* Pd<sub>2</sub>Pt<sub>3</sub>Cu [C2/c, no. 15]: DFT (r2SCAN) 4d-projected local density of states at the Fermi level per eV per palladium atom 1.22, 5d-projected local density of states at the Fermi level per eV per platinum atom 1.51, 3d-projected local density of states at the Fermi level per eV per copper atom 0.34
* SrYAgSe3 [Cmcm]: r²SCAN+rVV10 formation energy per atom -1.75 eV/atom
* Hf<sub>3</sub>Al<sub>2</sub>N [P4<sub>1</sub>32, no. 213]: DFT (r2SCAN) G-modulus 98.2 GPa, E-modulus 244 GPa, lateral contraction ratio ν 0.24, density 10.4 g/cm^3, inverse volume compressibility 159 GPa, universal anisotropy index A^U 0.00
* TiNi<sub>9</sub>In<sub>2</sub> [P4/mmm, no. 123]: DFT (r2SCAN) titanium electric field gradient (V<sub>zz</sub>) 0.46 ×10²¹ V/m², η<sub>Q</sub>(Ti) 0.00, unsigned quadrupole coupling constant (QCC) of Ti 2.73 MHz, frequency of the uppermost Ti NQR line 0.585 MHz, indium electric field gradient (V<sub>zz</sub>) 0.24 ×10²¹ V/m², η<sub>Q</sub>(In) 0.00
* KMnF3 [Pnma]: r²SCAN+U a-axis hole mass m<sub>h</sub>,a 12 m0, hole effective mass along [001] 12 m0, m<sub>h</sub>* (∥ b) 12 m0
* EuFe<sub>2</sub>B<sub>6</sub> [Immm, no. 71]: DFT (r2SCAN) NN B–B separation 1.73 Å, Fe–B nearest-neighbor distance 2.09 Å, Eu–B nearest-neighbor distance 2.77 Å
* K2CdCl4 [Pbam]: r²SCAN+rVV10 energy above hull (E<sub>hull</sub>) 13 meV atom⁻¹, cohesive energy per atom 3.15 eV/atom, density 2.86 g/cm^3
* C4H8AgFN8 [P-1]: hybrid DFT (HSE06) calculated bandgap energy 5.12 eV
* TiCoNi<sub>2</sub> [I4/mmm, no. 139]: DFT (r2SCAN) unscreened Drude plasma energy 4.14 eV, minimum Drude plasma frequency over polarization directions 3.97 eV, first (lowest) plasmon energy 11.59 eV, opaque-surface solar absorptance α<sub>sol</sub> 42 %, daylight transmittance of a 10 nm film 13 %, spectral width of the hyperbolic regime 0.00 eV
* BiSbTeSe<sub>2</sub> [R3m, no. 160]: r²SCAN+rVV10 K<sub>0</sub> 34 GPa [observed: BiSbTeSe2 (alloy, R-3m): bulk modulus 46.5 GPa (high-pressure X-ray diffraction)]
* Cu6InAl [Pmm2]: DFT (r2SCAN) ε′(633 nm) -13, ε<sub>2</sub> at 633 nm 3.9
* Ag2TeS3 [Cmc21]: r²SCAN+rVV10 (remark: elastically unstable) density 4.84 g/cm^3
* ZrTiCr4 [P-3m1]: DFT (r2SCAN) 4d-projected electron count per Zr site in the occupied bands 3.1, zirconium 4d band centre (filled states only, Fermi level at zero) -1.71 eV, 3d-projected electron count per Ti site in the occupied bands 2.8, titanium 3d band centre (filled states only, Fermi level at zero) -1.41 eV, 3d-projected electron count per Cr site in the occupied bands 5.2, chromium 3d band centre (filled states only, Fermi level at zero) -1.74 eV
* Ni<sub>2</sub>InSeS<sub>2</sub> [Cc, no. 9]: DFT (r2SCAN) elastic stiffness constant C<sub>11</sub> 112 GPa, elastic stiffness constant C<sub>12</sub> 53.3 GPa, elastic stiffness constant C<sub>13</sub> 46.0 GPa, elastic stiffness constant C<sub>22</sub> 106 GPa, elastic stiffness constant C<sub>23</sub> 29.1 GPa, elastic stiffness constant C<sub>33</sub> 109 GPa
* CsO6OsW [Imma]: DFT (r2SCAN) Néel transition temperature 117 K, T<sub>MFA</sub> 340 K, asymptotic Curie temperature -317 K, energy width of the spin-wave spectrum 71 meV, maximum spin wave speed c<sub>max</sub> 41 km s⁻¹, lowest magnon velocity 9.8 km s⁻¹
* Ag<sub>4</sub>Zn<sub>5</sub>Ga<sub>2</sub> [C2/m, no. 12]: DFT (r2SCAN) Zn–Ga nearest-neighbor distance 2.53 Å, Ag–Zn nearest-neighbor distance 2.62 Å, Ag–Ga nearest-neighbor distance 2.67 Å
* AuSn<sub>4</sub>P<sub>2</sub> [C2/m, no. 12]: r²SCAN+rVV10 calculated bandgap energy 0.00 eV
* ScSn<sub>2</sub> [I4<sub>1</sub>/amd, no. 141]: DFT (r2SCAN) optical reflectivity R at 450 nm 55 %, optical reflectivity R at 550 nm 58 %, optical reflectivity R at 633 nm 61 %, optical reflectivity R at 650 nm 60 %
* BaGaAl [P-6m2, no. 187]: DFT (r2SCAN) Ga–Al nearest-neighbor distance 2.59 Å, Ba–Ga nearest-neighbor distance 3.65 Å
* Y<sub>2</sub>AuGa [P4/mmm, no. 123]: DFT (r2SCAN) average interband dielectric loss factor ε″ over the 800–2500 nm band 27
* LaMgSi [P4/nmm, no. 129]: DFT (r2SCAN) interband part of Im ε(ω) at a photon energy of 3 eV 18, interband part of Im ε(ω) at a photon energy of 5 eV 6.4
* RbGdSe<sub>4</sub> [P4/nbm, no. 125]: r²SCAN+rVV10 splitting between the top valence band and the next same-spin band 0.62 eV
* NbAuGaAl [Pmmm]: DFT (r2SCAN) mean Bader effective charge Q<sub>B</sub> of Nb 0.64 e, mean Bader effective charge Q<sub>B</sub> of Au -1.59 e, mean Bader effective charge Q<sub>B</sub> of Ga -0.15 e, mean Bader effective charge Q<sub>B</sub> of Al 1.11 e
* CaMnSbO<sub>6</sub> [P-31c, no. 163]: r²SCAN+U calcium electric field gradient (V<sub>zz</sub>) -1.19 ×10²¹ V/m², η<sub>Q</sub>(Ca) 0.00, unsigned quadrupole coupling constant (QCC) of Ca 1.18 MHz, frequency of the uppermost Ca NQR line 0.252 MHz, manganese electric field gradient (V<sub>zz</sub>) 0.60 ×10²¹ V/m², η<sub>Q</sub>(Mn) 0.00
* LuOs2Si2 [I4/mmm]: DFT (r2SCAN) worst-axis ρ<sub>0λ</sub> 13.4 ×10⁻¹⁶ Ω m²
* SrIrIn3Ga [Pmma]: DFT (r2SCAN) interband part of Im ε(ω) at a photon energy of 0.5 eV 20, interband part of Im ε(ω) at a photon energy of 0.75 eV 26, interband part of Im ε(ω) at a photon energy of 1 eV 22, interband part of Im ε(ω) at a photon energy of 1.25 eV 26, interband part of Im ε(ω) at a photon energy of 1.5 eV 33, interband part of Im ε(ω) at a photon energy of 2 eV 29
* AgCu2TaSe4 [P-42m]: r²SCAN+rVV10 calculated E<sub>g</sub> (direct) 2.19 eV, calculated energy gap including spin-orbit interaction 1.65 eV
* KNa2Cl3 [P-3m1]: hybrid DFT (HSE06) calculated bandgap energy 6.43 eV
* MgZrSb [P4/nmm]: DFT (r2SCAN) electron population outside the atomic regions per formula unit 0.06
* La<sub>2</sub>FeCo [R3m, no. 160]: r²SCAN+rVV10 5d-projected electron count per La site in the occupied bands 2.3, lanthanum 5d band centre (filled states only, Fermi level at zero) -1.62 eV, 4f-projected electron count per La site in the occupied bands 0.2, lanthanum 4f band centre (filled states only, Fermi level at zero) -1.40 eV, 3d-projected electron count per Fe site in the occupied bands 6.7, iron 3d band centre (filled states only, Fermi level at zero) -2.38 eV
* Ta5W4Mo [P4/mmm]: DFT (r2SCAN) interband part of Im ε(ω) at a photon energy of 3 eV 17, interband part of Im ε(ω) at a photon energy of 5 eV 21
* Hf3Mn2Pt [P4/mmm]: DFT (r2SCAN) elastic stiffness constant C<sub>11</sub> 334 GPa, elastic stiffness constant C<sub>12</sub> 108 GPa, elastic stiffness constant C<sub>13</sub> 109 GPa, elastic stiffness constant C<sub>33</sub> 330 GPa, elastic stiffness constant C<sub>44</sub> 64.0 GPa, elastic stiffness constant C<sub>66</sub> 77.7 GPa